Simulation summary

formula  symmetry  system  theory  remark  result  experiment
trigonal potassium aluminum molybdate (KAlMo2O8)  P-3m1  (10-10) slab, 4.9 Å film  PBE  -  average distance from each atom to its closest neighbor 1.804 Å; vertical distance between the film's topmost and bottommost nuclei 6.907 Å; smallest interatomic separation 1.680 Å  -
Ge2N2O  Cc  (010) surface, 10.8 Å film  PBEsol  -  ionization energy 6.66 eV  -
scheelite-type calcium tungstate  -  -  PET-OMat-S (machine-learned potential)  -  mean atomic volume 13.6 Å3/atom  volume = 13.02 Å³/atom (298 K, diffraction)
SiGe3  P-6m2  neutral Ge vacancy (site 1 of 3), 32-atom cell  optB88-vdW  doubtful  total spin moment per cell 0.335 Bohr magnetons; highest spin moment of any atom 0.042 Bohr magnetons  -
orthorhombic Mn2Fe3(010) slab  Fmmm  5.9 Å film  optB88-vdW  doubtful  work function φ 4.76 eV  -
rhombohedral Cd5SSe4(11-20) slab  R3m  4.3 Å film  RPBE  -  electron affinity 3.52 eV  -
HfNF  P-1  -  PBE  -  CBM effective mass 1.07 m₀  -
spinel cadmium aluminum selenide  -  neutral Cd self-interstitial, 28-atom cell  PBE  -  max. displacement of host atoms 1.840 Å  -
monoclinic Y2AlSnSi2(010) slab  C2/m  4.2 Å film  PBEsol  -  calculated band gap 0.00 eV  -
HfTiO4  P21/m  neutral Ti-on-Hf antisite, 24-atom cell, from the pure elements  SevenNet-l3i5 (machine-learned potential)  -  energy of formation 1.29 eV  -
hcp zirconium  -  substitutional Hf, 2.78% Hf  r2SCAN  -  unit cell dimension a 3.244 Å; cell length c 5.148 Å; mean distance between the dopant and its 12 nearest neighbours 3.202 Å; ΔV_atom/V_atom -0.204 %  -
ZB gallium arsenide(110) slab  -  18.3 Å film  PBEsol  -  ionization energy 4.91 eV  ionisation energy = 5.47 eV ((110) face)
trigonal Ga3As2Sb  P3m1  neutral Ga vacancy defect (site 2 of 6), 36-atom cell, from the pure elements  SevenNet-0+D3(BJ) (machine-learned potential)  -  energy of formation 0.90 eV  -
monoclinic InAl4P3As2  Cm  neutral P vacancy defect (site 3 of 3), 30-atom cell  HSE06  -  calculated largest Eg near the Fermi energy 0.948 eV; calculated highest occupied to lowest unoccupied eigenvalue gap 0.000 eV  -
orthorhombic Cd3Se2S  Cmc2_1  -  PBEsol  -  direction-averaged hole mass mh (harmonic mean) 0.229 m₀  -
Na2ClF  P4/mmm  -  PBE  -  E_f -2.16 eV per atom  -
B6P4SbAs  C222  -  HSE06@PBE  -  calculated band gap 1.45 eV  -
Sb4S3Te3  -  neutral Sb vacancy defect (next to 1 S and 5 Te) in a sheet, 20-atom cell, from the pure elements  r2SCAN+SOC  doubtful: it includes the strain energy of another functional's geometry  energy of formation 0.78 eV  -
BaSnZr2O6  Pmm2  Au substituting for Sn, 1 in 4  r2SCAN+rVV10  -  calculated largest Eg near the Fermi energy 2.157 eV; calculated highest occupied to lowest unoccupied eigenvalue gap 0.494 eV  -
hexagonal Ti3Co3Si2Ge  P-6  -  MACE-MPA-0 (machine-learned potential)  -  mean atomic volume 13.2 Å3/atom  -
cubic Mg3Pt2Al  Fd-3m  neutral Al vacancy defect, 24-atom cell  r2SCAN  -  density of states N(E) averaged over approximately EF ± 0.4 eV 0.372 states/eV per atom  -
LiAu3  -  slab cut parallel to the (111) plane, about 9 Å thick, with Al for the outermost Au  PBEsol  -  average distance from each atom to its closest neighbor 2.679 Å; thickness between the outermost atoms 7.200 Å; distance from a substituted site to the nearest host atom in the film 2.654 Å  -
MgCdCu4Si2Se8  Pm  -  PBE  doubtful: it includes the strain energy of another functional's geometry  E_f -0.45 eV per atom  -
tetragonal LaSc  P4/mmm  -  PBEsol  -  calculated band gap 0.00 eV  -